{"compound": "(11-20) SrGaSiH surface", "space_group": "P3m1, no. 156", "system": "film 6.3 angstroms in thickness", "method": "DFT (r2SCAN)", "γ_surf [J/m^2]": 0.93}
{"compound": "Ni3S2", "space_group": "R32", "system": "(0001) surface, 7.1 Å film", "method": "DFT (PBE)", "γ_surf [J/m^2]": 1.22}
{"compound": "MgAl₂H₈", "space_group": "P-3m1, no. 164", "system": "2D sheet, 1 monolayer", "method": "DFT-LDA", "electron affinity [eV]": 3.45}
{"compound": "(100) PtNiSi₂ surface", "space_group": "Pmn2₁, no. 31", "system": "film 5.3 angstroms in thickness", "method": "MACE-MPA-0 (machine-learned potential)", "γ_surf [J/m^2]": 1.59}
{"compound": "Ge₂N₂O", "system": "(110)-oriented film, ca. 9 Å thick", "method": "PBE+D3(BJ)", "electron affinity [eV]": 5.12}
{"compound": "AuIn", "system": "(110)-oriented film, thickness ≈ 8 Å, Ni substituted for the outermost Au", "method": "DFT (PBE)", "remark": "doubtful", "density of states within about 0.2 eV of the Fermi energy [states/eV per atom]": 0.607}
{"compound": "zinc-blende CdS", "space_group": "F-43m", "system": "(110) surface, 12.4 Å film", "method": "hybrid DFT (HSE06)", "theoretical energy band gap [eV]": 2.57, "experimental value": "bulk CdS (zincblende, F-43m): band gap = 2.4 eV (300 K, direct)"}
{"compound": "MgCuAl₂", "space_group": "Cmcm, no. 63", "method": "DFT (r2SCAN)", "unit cell dimension a [Å]": 3.994, "cell length b [Å]": 9.219, "unit cell dimension c [Å]": 7.029, "experimental value": "a = 4.012, b = 9.265, c = 7.124 Å (diffraction, on the paper's own axes)"}
{"compound": "(010) BaSnS₂ surface", "space_group": "P2₁/c, no. 14", "system": "film 18.1 angstroms in thickness", "method": "DFT (PBEsol)", "electron affinity [eV]": 2.05}
{"compound": "VAu₄", "space_group": "I4/m, no. 87", "method": "DFT (PBEsol)", "volume per atom [Å3/atom]": 16.6}
{"compound": "LaYAl₂O₆", "space_group": "R32, no. 155", "system": "Al-site Cd, sublattice concentration 1/8", "method": "r²SCAN+rVV10", "net spin magnetization integrated over the cell [μB]": 1, "maximum spin magnetic moment on a single atom [μB]": 0.126}
{"compound": "t-ZrO₂", "system": "neutral interstitial O, O-rich environment, 24 atoms per supercell", "method": "SevenNet-l3i5 (machine-learned potential)", "ΔEf [eV]": 1.73}
{"compound": "NbWS₂Se₂", "space_group": "P-6m2, no. 187", "system": "Se-site Cl, with 25% chlorine", "method": "rev-vdW-DF2", "remark": "doubtful", "density of states within about 0.4 eV of the Fermi energy [states/eV per atom]": 0.235}
{"compound": "Hf₂TiS₆", "space_group": "C2/m, no. 12", "method": "r²SCAN+D3(BJ)", "average electron effective mass [m0]": 0.74}
{"compound": "(110) Mo₆C₅ surface", "space_group": "C2/m, no. 12", "system": "film 8.8 angstroms in thickness", "method": "SevenNet-l3i5 (machine-learned potential)", "γ_surf [J/m^2]": 2.20}
{"compound": "(11-20) Al₄PAs₂Sb surface", "space_group": "P3m1, no. 156", "system": "film 4.1 angstroms in thickness", "method": "DFT (PBE)", "E_vac − E_VBM [eV]": 5.56}
{"compound": "NaLiGa8", "space_group": "C2/m", "system": "neutral Li interstitial, 30-atom cell", "method": "DFT (PBE)", "density of states within about 0.4 eV of the Fermi energy [states/eV per atom]": 0.209}
{"compound": "(0001) beta-Sn₃N₄ surface", "space_group": "P6₃/m, no. 176", "system": "film 6.9 angstroms in thickness", "method": "DFT (PBEsol)", "nearest-neighbor distance averaged over all atoms [Å]": 2.062, "slab thickness between the outermost nuclei [Å]": 7.355, "minimum atomic pair distance r_min [Å]": 2.045}
{"compound": "SnGe7SSe7", "space_group": "Pm", "system": "neutral Ge interstitial, 32-atom cell, from the pure elements", "method": "PET-OMAD-S (machine-learned potential)", "remark": "doubtful: it includes the strain energy of another functional's geometry", "ΔEf [eV]": 1.28}
{"compound": "Mg2CdZnS4", "space_group": "Pm", "method": "DFT (PBEsol)", "theoretical energy band gap [eV]": 2.26}
{"compound": "MgZnBr4", "system": "sheet", "method": "DFT (PBEsol)", "unit cell dimension a [Å]": 3.761, "cell length b [Å]": 6.523, "nearest-neighbor distance averaged over all atoms [Å]": 2.619, "geometric thickness (center to center of the outermost atoms) [Å]": 3.001, "mean bond length at the Br site for 3-fold coordination [Å]": 2.634}
{"compound": "RuNi", "system": "(110)-oriented film, film thickness ~9 Å, {100}-oriented with respect to the parent cubic axes", "method": "PW91", "density of states within about 0.2 eV of the Fermi energy [states/eV per atom]": 1.645}
{"compound": "(11-20) TiSiC₂ surface", "space_group": "P6₃mc, no. 186", "system": "film 8.0 angstroms in thickness", "method": "RPBE", "electron affinity [eV]": 2.98}
{"compound": "Ta2Nb2P3N", "space_group": "C2", "method": "DFT (PBEsol)", "E_form [eV atom⁻¹]": -0.92}
{"compound": "4H-Si", "method": "DFT (PBE)", "volume per atom [Å3/atom]": 20.4, "experimental value": "Si (Fd-3m): volume = 20.02 Å³/atom (298 K, diffraction)"}
{"compound": "(100) monoclinic Ga₂O₃ surface", "system": "film 11.9 angstroms in thickness", "method": "revPBE+D3(BJ)", "remark": "doubtful: it includes the strain energy of another functional's geometry", "γ_surf [J/m^2]": 0.81}
{"compound": "PdAu₂Ag₂Sb", "space_group": "P-4m2, no. 115", "system": "Ag-site Cd (next to 4 Au and 4 Pd), with 12.5% cadmium", "method": "DFT-LDA", "unit cell dimension a [Å]": 4.098, "unit cell dimension c [Å]": 7.159, "mean dopant–neighbour distance over the 8 closest atoms [Å]": 2.802, "ΔV_atom/V_atom [%]": 0.501}
{"compound": "In3PAs2", "space_group": "P3m1", "system": "(11-20) surface, 4.3 Å film", "method": "DFT (PBEsol)", "γ_surf [J/m^2]": 0.48}
{"compound": "Os", "space_group": "P6₃/mmc, no. 194", "system": "substitutional Ag, biaxial ε∥ = +1.5% on (0001), 2.78% Ag", "method": "DFT (PBEsol)", "unit cell dimension a [Å]": 2.771, "unit cell dimension c [Å]": 4.289, "mean dopant–neighbour distance over the 12 closest atoms [Å]": 2.770, "ΔV_atom/V_atom [%]": 0.290}
{"compound": "InGaAl₄N₆", "space_group": "Cm, no. 8", "system": "neutral H interstitial, 36-atom cell, chemical potentials of the pure elements", "method": "DFT (PBEsol)", "ΔEf [eV]": 2.18}
{"compound": "L12 Fe3Pt", "space_group": "Pm-3m", "system": "Cu substituting for Pt, 1 in 8", "method": "DFT (PBEsol)", "density of states within about 0.4 eV of the Fermi energy [states/eV per atom]": 1.092, "near-EF spin polarization [%]": -40.14, "net spin magnetization integrated over the cell [μB]": 65.23, "maximum spin magnetic moment on a single atom [μB]": 2.651}
{"compound": "(11-20) InN surface", "system": "film 3.5 angstroms in thickness", "method": "DFT (PBEsol)", "nearest-neighbor distance averaged over all atoms [Å]": 2.047, "slab thickness between the outermost nuclei [Å]": 1.827, "minimum atomic pair distance r_min [Å]": 2.047}